Q: What does PET-OMAD-S+D3(BJ) (machine-learned potential) give for NbSBr<sub>2</sub> [C2] (remark: doubtful: it relaxed to a cell whose proportions differ from the given one's by over 8%)?
A: The mean atomic volume is 23.8 Å³/atom.

Task: estimate the PBEsol result for CdZrO<sub>3</sub> [Pnma] (external pressure of 20 GPa).
Answer: mean atomic volume 11.4 Å³/atom

Task: estimate the r2SCAN result for HfCoNiSi<sub>3</sub> [R3m] (+1.5% equibiaxial strain in (0001)).
Answer: mean atomic volume 14.6 Å³/atom

Task: estimate the SevenNet-0 (machine-learned potential) result for VCo<sub>2</sub>Si<sub>3</sub> [R3m] (under uniaxial strain of +1% in the [0001] direction).
Answer: mean atomic volume 13.3 Å³/atom

Task: estimate the SevenNet-l3i5 (machine-learned potential) result for Sr<sub>2</sub>Ru<sub>4</sub>CuSb<sub>3</sub> [P-4m2].
Answer: mean atomic volume 21.3 Å³/atom

As measured, unstrained MnSn2 (I4/mcm) has a volume of 19.94 Å³/atom (157 K, diffraction).
Q: What does r2SCAN give for MnSn<sub>2</sub> [I4/mcm] (+1.2% equibiaxial strain in (110))?
A: The mean atomic volume is 21.8 Å³/atom.

Task: estimate the MACE-MPA-0 (machine-learned potential) result for CsSbN<sub>2</sub> [Fd-3m] (external pressure of 4 GPa).
Answer: mean atomic volume 21.8 Å³/atom

Task: estimate the HSE06+D3(BJ) result for CH<sub>3</sub>BrClF [Pnma].
Answer: mean atomic volume 15.0 Å³/atom

Task: estimate the PET-OMat-S (machine-learned potential) result for MgHg<sub>2</sub>Zn<sub>2</sub>Te<sub>5</sub> [R3m] (ordering with R3m symmetry, 43% of pairs unlike).
Answer: mean atomic volume 33.4 Å³/atom

Task: estimate the PBEsol result for H8N2ClF [F-43m] (at 2.5 GPa).
Answer: mean atomic volume 7.1 Å³/atom

Q: What does rVV10 give for Ti2TaMoSe8 [Cm]?
A: The mean atomic volume is 22.5 Å³/atom.

Task: estimate the PBEsol result for BaPb<sub>2</sub>Te<sub>3</sub> [P-3m1] (+1% equibiaxial strain in (0001)).
Answer: mean atomic volume 36.4 Å³/atom

Task: estimate the PET-OMat-S (machine-learned potential) result for NiGeO<sub>3</sub> [R32] (ordering with R32 symmetry, 88% of pairs unlike) (remark: not the ground state).
Answer: mean atomic volume 9.8 Å³/atom

As measured, ZnY (Pm-3m) has a volume of 22.90 Å³/atom (diffraction).
Q: What does PET-MAD-S 1.6 (machine-learned potential) give for B2 ZnY [Pm-3m]?
A: The mean atomic volume is 22.7 Å³/atom.

Task: estimate the r2SCAN result for Pb<sub>7</sub>SnS<sub>8</sub> [Fm-3m].
Answer: mean atomic volume 26.4 Å³/atom

Task: estimate the r2SCAN result for Cr<sub>2</sub>Hf<sub>2</sub>C<sub>3</sub> [C2/m].
Answer: mean atomic volume 11.6 Å³/atom

Q: What does r2SCAN give for RuNi<sub>4</sub>Al<sub>5</sub> [P4/mmm] (under uniaxial strain of +1.5% in the [001] direction)?
A: The mean atomic volume is 12.1 Å³/atom.

Task: estimate the PET-OMat-S (machine-learned potential) result for Ti<sub>2</sub>Nb<sub>2</sub>FeAl<sub>7</sub> [Imm2].
Answer: mean atomic volume 15.7 Å³/atom

Task: estimate the PET-OMAD-S (machine-learned potential) result for MgSnSe<sub>2</sub> [P4/nmm].
Answer: mean atomic volume 23.6 Å³/atom

In the lab, TaIr (Pmma) shows a volume of 15.47 Å³/atom (diffraction).
Q: What does OFR2 give for TaIr [Cmcm]?
A: The mean atomic volume is 16.2 Å³/atom.

Q: What does r2SCAN+rVV10 give for C12H4Sb2Se2 [P-1]?
A: The mean atomic volume is 13.7 Å³/atom.

Task: estimate the r2SCAN result for PbCdSnTe<sub>3</sub> [P3m1].
Answer: mean atomic volume 31.7 Å³/atom

Q: What does HSE06 give for Zr5Al2B3 [R-3m]?
A: The mean atomic volume is 17.8 Å³/atom.

Task: estimate the PET-OMat-S (machine-learned potential) result for Rb<sub>2</sub>SnPbAsBi [Cm].
Answer: mean atomic volume 39.6 Å³/atom